Simulation summary

HSE06 run on YWN3 (Pna21) (remark: with a line 78% as strong at 116 cm⁻¹) finished: strongest Raman line above 50 cm⁻¹ in HSE06 = 764 cm⁻¹
HSE06 run on HfO2 (Pbca) finished: strongest Raman line above 50 cm⁻¹ in HSE06 = 515 cm⁻¹, scattering efficiency of the strongest Raman line above 50 cm⁻¹ in HSE06 = 51.7 10⁻⁹ per cm and steradian, scattering efficiency of all the Raman lines above 50 cm⁻¹, longitudinal ones aside, in HSE06 = 351.6 10⁻⁹ per cm and steradian, share of the strongest Raman line in the spectrum's area, in HSE06 = 15 %
HSE06 run on CaSnTeO6 (#149) finished: strongest Raman line above 50 cm⁻¹ in HSE06 = 709 cm⁻¹, scattering efficiency of the strongest Raman line above 50 cm⁻¹ in HSE06 = 153.7 10⁻⁹ per cm and steradian, scattering efficiency of all the Raman lines above 50 cm⁻¹, longitudinal ones aside, in HSE06 = 269.3 10⁻⁹ per cm and steradian, share of the strongest Raman line in the spectrum's area, in HSE06 = 57 %, highest vibration at Γ, without the longitudinal shift, in HSE06 = 709 cm⁻¹
HSE06 run on Ca3Mg3Te2O12 (Ia-3d) (remark: with a line 68% as strong at 506 cm⁻¹) finished: strongest Raman line above 50 cm⁻¹ in HSE06 = 792 cm⁻¹
HSE06 run on MgV2O6 (#147) finished: strongest Raman line above 50 cm⁻¹ in HSE06 = 848 cm⁻¹, scattering efficiency of the strongest Raman line above 50 cm⁻¹ in HSE06 = 1312.7 10⁻⁹ per cm and steradian, scattering efficiency of all the Raman lines above 50 cm⁻¹, longitudinal ones aside, in HSE06 = 3018.7 10⁻⁹ per cm and steradian, share of the strongest Raman line in the spectrum's area, in HSE06 = 43 %, highest vibration at Γ, without the longitudinal shift, in HSE06 = 887 cm⁻¹; vs experiment: MgV2O6 (monoclinic brannerite-type, C2/m): highest zone-centre phonon 922 cm⁻¹ (powder, 300 K, Raman)
HSE06 run on ordered Hf0.5Zr0.5O2 (#14) finished: strongest Raman line above 50 cm⁻¹ in HSE06 = 505 cm⁻¹, scattering efficiency of the strongest Raman line above 50 cm⁻¹ in HSE06 = 56.4 10⁻⁹ per cm and steradian, scattering efficiency of all the Raman lines above 50 cm⁻¹, longitudinal ones aside, in HSE06 = 490.3 10⁻⁹ per cm and steradian, share of the strongest Raman line in the spectrum's area, in HSE06 = 12 %, highest vibration at Γ, without the longitudinal shift, in HSE06 = 801 cm⁻¹